Compound	Symmetry	Case	Method	Remark	Work function φ [eV]	experiment
ZrHfN(100) surface	Pmn2<sub>1</sub>, orthorhombic	8.2 Å film	PBE	-	3.2	-
PtRuRe<sub>2</sub>Si<sub>2</sub>(100) surface	Pmn2<sub>1</sub>, orthorhombic	5.9 Å film	PBEsol	-	5.1	-
Sn<sub>2</sub>AgLi<sub>2</sub>	-	slab model of the (001) surface, about 10 Å thick (on the ordered crystal's own axes)	r2SCAN	-	4.0	-
Al<sub>6</sub>MoTi(010) surface	C2/m, monoclinic	9.5 Å film	PBE	-	4.3	-
VMoN2	P-3m1	(10-10) surface, 9.6 Å film	LDA	-	4.7	-
TiTaRe2	Fm-3m	(110) surface, 4.5 Å film	LDA	-	4.9	-
Al<sub>3</sub>Ni<sub>2</sub>Ti(10-10) surface	P-3m1, trigonal	9.7 Å film	PBEsol	-	4.2	-
Sn<sub>4</sub>Ni<sub>3</sub>(001) surface	C2/m, monoclinic	5.0 Å film	LDA	-	4.6	-
MoTaCN(11-20) surface	P3m1, trigonal	4.4 Å film	r²SCAN+SOC	-	4.0	-
MoWC(010) surface	Pna2<sub>1</sub>, orthorhombic	6.1 Å film	r2SCAN	-	4.3	-
NiAl	-	(110) film, about 12 Å thick, with Sn for the outermost Al	PBE	-	4.2	-
NbTiCN(110) surface	P4/mmm, tetragonal	4.3 Å film	PBE	-	2.8	-
PtSSe	-	substitutional As impurity at the S site (As<sub>S</sub>) in a sheet, 25% As	PBEsol	doubtful	5.7	-
Ta2NbC3	Immm	(001) surface, 4.8 Å film	RPBE	-	3.8	-
NbP(110) surface	I4<sub>1</sub>md, tetragonal	3.5 Å film	PBE	-	4.3	-
Nb<sub>2</sub>TaN<sub>3</sub>	-	slab model of the (10-10) surface, about 7 Å thick ({11-20} on the underlying hexagonal axes), with P for the outermost N	PBE	-	4.2	-
TiNbRu2	P4/mmm	(110) surface, 8.6 Å film	PBE	-	4.1	-
Ni2Ga2S4Br3Cl	-	sheet	r2SCAN	doubtful	5.7	-
rock salt NbC(001) surface	-	11.1 Å film	PBEsol	-	3.8	NbC (Fm-3m): work function = 4.02 eV (298 K)
L21 Ru<sub>2</sub>CrSi(110) surface	-	6.2 Å film	PBEsol	not the ground state	4.8	-
RuLaSi<sub>3</sub>(100) surface	I4mm, tetragonal	8.5 Å film	PBE	-	4.0	-
ZrN	-	slab model of the (10-10) surface, about 8 Å thick, with W for the outermost Zr	PBE	-	4.1	-
tetragonal CrB(110) surface	I4<sub>1</sub>/amd, tetragonal	6.1 Å film	revPBE	doubtful	4.9	CrB (Cmcm): work function = 3.03 eV (298 K)
TaSi<sub>2</sub>(001) surface	I4/mmm, tetragonal	12.3 Å film	PBEsol	-	4.2	TaSi2 (P6422): work function = 4.75 eV
GaTe	-	substitutional Bi impurity at the Te site (Bi<sub>Te</sub>) in a sheet, 1 in 18	AM05	-	4.9	-
NiRuSi<sub>4</sub>(100) surface	C2/m, monoclinic	12.4 Å film	PBE	-	5.0	-
Mo<sub>2</sub>W(0001) surface	P-3m1, trigonal	10.9 Å film	r2SCAN	-	4.0	-
FeTeS(010) surface	Pmn2<sub>1</sub>, orthorhombic	4.9 Å film	PBEsol	doubtful	4.9	-
SnSi<sub>4</sub>CGe<sub>4</sub>(100) surface	Imm2, orthorhombic	5.7 Å film	PBE	-	4.5	-
beta-MoB	Cmcm	(001) surface, 10.7 Å film	LDA	-	4.4	-
Ni<sub>2</sub>GeSi(010) surface	Pmn2<sub>1</sub>, orthorhombic	10.8 Å film	LDA	-	4.9	-
HgPt<sub>2</sub>Fe(110) surface	P4/mmm, tetragonal	4.1 Å film	PBE	-	4.9	-